- Ti2Ni4CdGa intermetallic (space group P4/mmm): DFT-LDA volume 13 Å³ per atom
- cobalt boride (Co2B) (space group I4/mcm), P = 7.5 GPa: DFT (PBEsol) volume 8 Å³ per atom [measured: Co2B (I4/mcm) at ambient pressure: volume = 8.85 Å³/atom (diffraction)]
- CoPd (space group Pmma), +3% biaxial strain in the (001) plane: SevenNet-l3i5 (machine-learned potential) volume 14 Å³ per atom
- scandium uranium cobalt germanide (Sc3UCo6Ge2) (space group P3m1), under biaxial strain of +3% in the (0001) plane: PET-OMat-S (machine-learned potential) volume 15 Å³ per atom
- Ca2CoNi3 intermetallic (space group C2/m), [010] axis strained uniaxially by +3.6%: SevenNet-0 (machine-learned potential) volume 16 Å³ per atom
- HoSb2O4I (space group P4/mmm): DFT (PBEsol) volume 17 Å³ per atom
- Hf2MnPt9 intermetallic (space group P4/mmm): HISS volume 16 Å³ per atom
- NaMnVF6 (space group P312): r2SCAN meta-GGA volume 13 Å³ per atom